We ran DFT-r2SCAN on Mg1 Ni2 Y2 (No. 71) (pressurized to 1.5 GPa) (remark: without LO-TO splitting) and found that its ω_max(Γ) is 276 cm^-1.
When ordered Ge0.125Si0.875 (No. 8) is calculated with DFT-r2SCAN (remark: without LO-TO splitting), the ω_max(Γ) is 510 cm^-1.
When Ba1 Cd1 F4 (No. 36) is calculated with PET-MAD-S 1.6 (machine-learned potential) (remark: without LO-TO splitting), the ω_max(Γ) is 435 cm^-1.
We ran HSE06+D3 on 3R-MoSe2 (No. 160) (-2% [11-20] uniaxial strain) (remark: without LO-TO splitting) and found that its ω_max(Γ) is 373 cm^-1. In the lab, MoSe2 (2H, P63/mmc) shows a highest zone-centre phonon of 353 cm⁻¹ (few layers, film, 2 layers, 300 K, confocal Raman).